{"formula": "monoclinic BiS₂", "sg": "C2/m", "xc": "r²SCAN+rVV10", "volume [Å³/atom]": 24}
{"formula": "hexagonal WMoSe₂S₂", "sg": "P-6m2", "case": "temperature: 300", "xc": "Boltzmann equation in r²SCAN+rVV10", "mean lattice thermal conductivity at 300 K by the Boltzmann equation in r2SCAN [W/(m K)]": 59.55, "lattice thermal conductivity in r2SCAN with dispersion forces at 300 K in the worst direction [W/(m K)]": 2.45, "ratio of the best direction's lattice thermal conductivity to the worst's at 300 K by the Boltzmann equation in r2SCAN": 36.01, "mean width of the phonons, as a share of their frequency, in r2SCAN with dispersion forces at 300 K [%]": 0.2, "share of the lattice thermal conductivity that is tunnelling between modes at 300 K by the Boltzmann equation in r2SCAN [%]": 0.00}
{"formula": "Bi2MoTe2", "sg": "Pmm2", "xc": "r²SCAN+rVV10", "formation energy [eV/atom]": -0.1}
{"formula": "rhombohedral Na₂TaN₂", "sg": "R-3m", "xc": "r²SCAN+rVV10", "bulk modulus [GPa]": 77}
{"formula": "tetragonal Mg₂Pd₂GeTe", "sg": "P-4m2", "xc": "r²SCAN+rVV10", "computed band gap [eV]": 0.0}
{"formula": "tetragonal RbBaYWO₆", "sg": "P4/nmm", "xc": "r²SCAN", "lattice thermal conductivity in its best direction at 300 K by the Boltzmann equation in r2SCAN [W/(m K)]": 5.80}
{"formula": "fluorite-type CoSi2", "sg": "Fm-3m", "xc": "r²SCAN", "share of the positive part of the expansion at 300 K that modes with a negative Grüneisen parameter cancel, by r2SCAN [%]": 0.00, "mean linear thermal expansion at 300 K in the full quasi-harmonic approximation by r2SCAN [10⁻⁶/K]": 8.5, "estimated high-temperature thermal pressure coefficient by r2SCAN [MPa/K]": 5.51, "expt.": "linear thermal expansion coefficient = 10.14 10⁻⁶/K"}
{"formula": "monoclinic ZrSn₃O₈", "sg": "P2/m", "xc": "HSE", "computed least direct gap [eV]": 3.39}
{"formula": "monoclinic In₅Se₂S₄", "sg": "C2/m", "xc": "GGA-PBEsol", "net magnetic moment [μB/atom]": 0.0}
{"formula": "NaBi", "sg": "P4/mmm", "xc": "r²SCAN+rVV10", "density [g/cm³]": 6.95, "energy above competing phases [meV/atom]": -50, "cohesive energy [eV/atom]": 2.23, "states at Fermi level [per eV per atom]": 0.32, "expt.": "density = 6.65 g/cm³ (X-ray)"}
{"formula": "trigonal InZrSe₂S", "sg": "P-3m1", "xc": "G₀W₀@r²SCAN", "electrons' onset of fast impact ionisation by G0W0 [eV]": 5.4, "holes' onset of fast impact ionisation by G0W0 [eV]": 3.7, "lifetime of electrons 15 eV above the conduction bottom by G0W0 [fs]": 0.53, "computed band gap by G0W0, as the ionisation rates use it [eV]": 1.36}
{"formula": "TlBiTe2", "sg": "P63/mmc", "xc": "r²SCAN+rVV10", "formation energy [eV/atom]": -0.3}
{"formula": "tetragonal Mg₅Bi₂Sb₈", "sg": "I4₁22", "case": "temperature: 900, bands: hse06", "xc": "Boltzmann transport at a constant relaxation time (r²SCAN's bands fitted to HSE06's, with spin-orbit coupling)", "Seebeck coefficient without doping at 900 K [μV/K]": -286}
{"formula": "cubic BeS₃", "sg": "I-43m", "xc": "HSE", "computed least direct gap [eV]": 2.54, "density [g/cm³]": 2.13, "energy above competing phases [meV/atom]": 149}
{"formula": "TiSiO4", "sg": "Cmmm", "case": "temperature: 300, grain: 20", "xc": "Boltzmann equation in the hybrid HSE06", "mean lattice thermal conductivity at 300 K by the Boltzmann equation in HSE06 [W/(m K)]": 26.65, "lattice thermal conductivity in its worst direction at 300 K by the Boltzmann equation in HSE06 [W/(m K)]": 20.52, "ratio of the best direction's lattice thermal conductivity to the worst's at 300 K by the Boltzmann equation in HSE06": 1.76, "mean width of the phonons, as a share of their frequency, at 300 K by the Boltzmann equation in HSE06 [%]": 1.88, "share of the lattice thermal conductivity that is tunnelling between modes at 300 K by the Boltzmann equation in HSE06 [%]": 1.93, "mean lattice thermal conductivity in HSE06 at 300 K in grains of 20 nm [W/(m K)]": 10.5}
{"formula": "tetragonal Hf₂Zr₂CuAu", "sg": "P4/mmm", "xc": "r²SCAN", "volume [Å³/atom]": 20}
{"formula": "monoclinic Na₂InAlSn₄", "sg": "Cc", "case": "temperature: 300", "xc": "r²SCAN+rVV10", "lattice thermal conductivity in its best direction at 300 K by the Boltzmann equation in r2SCAN [W/(m K)]": 0.75, "mean lattice thermal conductivity with one isotope of each element at 300 K by the Boltzmann equation in r2SCAN [W/(m K)]": 0.66, "share of the heat-carrying phonons' scattering that is by four-phonon collisions at 300 K by the Boltzmann equation in r2SCAN [%]": 18.1, "free path beyond which half of the heat is carried at 300 K by the Boltzmann equation in r2SCAN [nm]": 18.6, "lattice thermal conductivity along a at 300 K by the Boltzmann equation in r2SCAN [W/(m K)]": 0.74, "lattice thermal conductivity along b at 300 K by the Boltzmann equation in r2SCAN [W/(m K)]": 0.67}
{"formula": "cubic In₇AlSb₈", "sg": "F-43m", "xc": "HSE", "computed band gap [eV]": 0.6}
{"formula": "monoclinic Y₆Ga₂O", "sg": "P2₁/c", "xc": "r²SCAN", "bulk modulus [GPa]": 64}
{"formula": "UNi3", "sg": "P63/mmc", "case": "(10-12) surface", "xc": "r²SCAN", "work function [eV]": 3.7}
{"formula": "rhombohedral BiSbAsTe₃SI", "sg": "R3m", "xc": "HSE06 with spin-orbit coupling", "excess of the least direct gap over the band gap with spin-orbit coupling in HSE06 [eV]": 0.00}
{"formula": "Si8BC8P", "sg": "P3m1", "xc": "r²SCAN+rVV10", "remark": "without scattering by electrons", "lattice thermal conductivity along a at 300 K by the Boltzmann equation in r2SCAN [W/(m K)]": 375.61, "lattice thermal conductivity along b at 300 K by the Boltzmann equation in r2SCAN [W/(m K)]": 375.61, "lattice thermal conductivity along c at 300 K by the Boltzmann equation in r2SCAN [W/(m K)]": 263.79, "mean lattice thermal conductivity with one isotope of each element at 300 K by the Boltzmann equation in r2SCAN [W/(m K)]": 380.54, "lattice thermal conductivity in its best direction at 300 K by the Boltzmann equation in r2SCAN [W/(m K)]": 375.61}
{"formula": "monoclinic BaLaN₄", "sg": "C2", "case": "(10-1) facet", "xc": "r²SCAN", "work function [eV]": 1.6}
{"formula": "AgAlSe2", "sg": "Pna21", "xc": "r²SCAN+rVV10", "volume [Å³/atom]": 24, "expt.": "AgAlSe2 (I-42d): volume = 23.83 Å³/atom (diffraction)"}
{"formula": "cubic Rb₂Si₂Te₂S₃", "sg": "P2₁3", "case": "temperature: 300, mass of: Rb, mass: 132.9", "xc": "Boltzmann equation in PET-MAD, on a structure that the potential relaxed and DFT didn't, with Rb's mass set to 132.9", "mean width of the phonons, as a share of their frequency, at 300 K by the Boltzmann equation in a learned potential, with one element's mass changed [%]": 12.66}
{"formula": "rhombohedral Ca₂Sc₂N₃", "sg": "R-3m", "case": "spin-orbit: if heavy", "xc": "r²SCAN", "phonon-limited resistivity at 300 K along the best direction [μΩ cm]": 4.08, "ratio of the highest to the lowest resistivity by direction": 167.32, "phonon-limited resistivity at 77 K by Ziman's formula in r2SCAN, with any correction for spin-orbit coupling [μΩ cm]": 0.39, "rise of the phonon-limited resistivity with temperature at 300 K in r2SCAN, with any correction for spin-orbit coupling [% per K]": 0.446, "Drude lifetime of the electrons at 300 K in r2SCAN, with any correction for spin-orbit coupling [fs]": 153.9, "plasma energy in r2SCAN, with any correction for spin-orbit coupling [eV]": 2.28}
{"formula": "cubic Y₆Al₂N", "sg": "Fm-3m", "xc": "anisotropic Eliashberg theory in r²SCAN", "superconducting temperature by anisotropic Eliashberg theory in r2SCAN, with any correction for spin-orbit coupling [K]": 5.2}
{"formula": "monoclinic Ag₂In₂Te₃S", "sg": "C2", "xc": "strained cells' levels (r²SCAN, without spin-orbit coupling)", "electrons' deformation potential [eV]": 5.0}
{"formula": "hexagonal Li₂In₃Ge₃", "sg": "P6₃cm", "xc": "GGA-PBEsol", "formation energy [eV/atom]": -0.1}
{"formula": "orthorhombic MgGe₃N₄", "sg": "P2₁2₁2₁", "xc": "HSE", "computed band gap [eV]": 3.0}
{"formula": "triclinic Ca₄HfTi₃Si₄O₂₀", "sg": "P-1", "xc": "PBE0", "volume [Å³/atom]": 12}
{"formula": "tetragonal NaBiGeS₄", "sg": "P4/nnc", "xc": "r²SCAN+rVV10", "net magnetic moment [μB/atom]": 0.0}